Calculated properties

DFT (PBEsol) predicts that NbNiGe₂Si₂ [F222, no. 22] has an average DOS within approximately ±0.2 eV of the Fermi level of 0.638 states/eV per atom.
MACE-MPA-0+D3(BJ) (machine-learned potential) predicts that ordered GaTe₀.₅Se₀.₅ [P3m1, no. 156] has an elastic constant C44 of 13.95 GPa.
r2SCAN meta-GGA gives ScTaSnAs [Pmmn, no. 59] an average DOS within approximately ±0.2 eV of the Fermi level of 0.606 states/eV per atom.
DFT (PBEsol) gives ZrSiC2 [P63mc] a cell volume per atom of 13.2 Å3/atom.
LAK predicts that TaSbO₅ [Pmc2₁, no. 26] (remark: doubtful) has a hole effective mass m_h* harmonically averaged over directions of 3.140 m₀.
GW (G₀W₀@PBE) gives ordered Sn₀.₅Si₀.₅O₂ [Cmmm, no. 65] ((001)-plane biaxial strain: -1%) a computed energy band gap of 4.39 eV.
DFT (PBEsol) gives In2GeSiO7 [Cm] a cell volume per atom of 12.5 Å3/atom.
PBE+D3 gives LaGaO₃ [Imma, no. 74] (-0.75% strain applied along the [001] axis) an electron band mass of 0.39 m₀.
r2SCAN meta-GGA gives ZrCo6Ge3Si3 [P-6m2] (+0.8% biaxial strain in the (0001) plane) (remark: doubtful: the average over energy may be far from the value at the Fermi level itself, and can even change the other way) an average DOS within approximately ±0.4 eV of the Fermi level of 0.555 states/eV per atom.
MACE-MPA-0 (machine-learned potential) predicts that ordered Hg₀.₂Zn₀.₈S [I-4m2, no. 119] has an elastic constant C44 of 39.36 GPa, a Hill-averaged Poisson ratio of 0.320, a longitudinal sound velocity v_l (polycrystalline) of 4.595 km/s, an aggregate shear-wave velocity V_S of 2.366 km/s and a θ_D^el of 283.9 K.
r2SCAN meta-GGA gives Pt₂Ga [P-62m, no. 189] an average DOS within approximately ±0.2 eV of the Fermi level of 0.452 states/eV per atom.
PBE+D3(BJ) predicts that TiSnSe3Te [P3m1] (on the lattice of HfSnSe3Te) (remark: doubtful) has an average DOS within approximately ±0.2 eV of the Fermi level of 0.169 states/eV per atom.
As measured, unstrained NiTa2 (I4/mcm) has a volume of 15.69 Å³/atom (diffraction). EAM (force field) gives NiTa₂ [Fm-3m, no. 225] (+0.8% strain applied along the [001] axis) a cell volume per atom of 16.7 Å3/atom.
DFT (PBE) gives FeMnPdNi [Pmmm, no. 47] (constrained to the FePtPdNi lattice) a computed energy band gap of 0.00 eV.
DFT (PBEsol) gives SrPdO2 [P4/mmm] (+2% biaxial strain in the (100) plane) a length of lattice vector c of 3.458 Å, a ρ_calc of 6.587 g/cm3, a ⟨d_NN⟩ of 2.175 Å, a minimum first-shell coordination distance d_min of O of 1.998 Å, a maximum first-shell bond length around oxygen of 2.062 Å and a strain perpendicular to the (100) plane of -1.182 %.
DFT (PBEsol) predicts that α-quartz GeO₂ [P3₂21, no. 154] ((0001)-plane biaxial strain: +3%) has a strain perpendicular to the (0001) plane of -1.389 %.